Simulation summary

We ran HSE06+D3 on NaSc(SeO₃)₂ (space group Pnma, No. 62) and found that its length of lattice vector a is 12.594 angstrom, its lattice parameter b is 5.454 angstrom and its unit-cell edge length c is 8.067 angstrom. In the lab, it shows a = 12.807, b = 5.465, c = 8.141 Å (298 K, diffraction, on the paper's own axes).

When Tl₃VS₄ (thallium vanadium sulfide) (space group I4̄3m, No. 217) is calculated with HSE06+D3, the average volume per atom is 25.5 Å3/atom. Experiment gives it a volume of 26.41 Å³/atom (diffraction).

When geikielite (MgTiO3) (space group R-3) is calculated with rev-vdW-DF2, the ΔE_f is -3.15 eV atom⁻¹. When it is measured, the formation enthalpy is -1570 kJ/mol (298 K, Kubaschewski's thermochemical tables).

When rhombohedral samarium is calculated with vdW-DF3-opt2, the longitudinal wave velocity v_l is 3.04 km/s, the shear-wave speed is 1.75 km/s and the Debye temperature T_D is 181 K. As measured, Sm (R-3m) has a longitudinal speed of sound of 2.89 km/s, a transverse speed of sound of 1.618 km/s (293 K) and a Debye temperature of 166 K (rhombohedral, mean value).

When Co3O4 (space group Fd-3m) is calculated with PBE (remark: in its own antiferromagnetic order), the total magnetic moment per atom is 0.00 μB/atom.

We ran HSE06, corrected for spin-orbit coupling on Tl2S (space group R3) and found that its theoretical E_g is 1.09 eV. As measured, Tl2S (R3) has a band gap of 1.12 eV (anti-CdI2-type superstructure, optical absorption).

We ran HSE06 on B2 LuIr (space group Pm3̄m, No. 221) and found that its spin moment per Ir atom is 0.00 Bohr magnetons.

We ran r²SCANh on Ba5Ta4O15 (space group P-3m1) and found that its length of lattice vector a is 5.788 angstrom and its unit-cell edge length c is 11.830 angstrom. When it is measured, a = 5.79, c = 11.802 Å (powder XRD).

We ran B3LYP on Bi₃O₄Cl (space group C2/c, No. 15) and found that its theoretical E_g is 4.14 eV. Measurements on it find an optical gap of 2.79 eV (at an unstated temperature, on a powder).

When Ni3(BO3)2 (space group Pnnm) is calculated with r²SCAN+U (remark: in its own antiferromagnetic order), the total magnetic moment per atom is 0.00 μB/atom.

We ran PBE+U on KLuW₂O₈ (potassium lutetium tungstate) (space group C2/c, No. 15) and found that its length of lattice vector a is 10.867 angstrom, its lattice parameter b is 10.401 angstrom, its unit-cell edge length c is 7.531 angstrom and its β angle is 131.06 deg. When it is measured, a = 10.576, b = 10.214, c = 7.487 Å (single crystal, single-crystal X-ray diffraction, on the paper's own axes).

When BaSn₂S₅ (space group Pccn, No. 56) (structure relaxed with r2SCAN+rVV10) is calculated with HSE06 with spin-orbit coupling, the theoretical E_g is 2.50 eV. As measured, BaSn2S5 (orthorhombic) has a band gap of 2.35 eV (single crystal, approximate value).

When Ni3Si (space group Pm-3m) is calculated with r²SCAN, the binding energy per atom relative to free atoms is 5.09 eV atom⁻¹.

When BiCu₃S₃ (space group P2₁2₁2₁, No. 19) is calculated with optB86b-vdW, the theoretical direct gap E_g^dir is 0.88 eV. Experimentally, BiCu3S3 (P212121) has a smallest direct gap of 1.18 eV (film, 80 K, optical absorption onset).

When PtAs₂ (platinum diarsenide) (space group Pa3̄, No. 205) is calculated with HSE06, the ΔE_f is -0.65 eV atom⁻¹. In experiments on it, the formation enthalpy is -176 kJ/mol (give or take 0.051, at 298 K, from decomposition pressures by torsion effusion).

When stibnite antimony trisulfide (space group Pnma, No. 62) is calculated with PBEsol, harmonic, on the crystal relaxed again in that (remark: without LO-TO splitting), the highest Γ-point phonon frequency is 324 cm-1.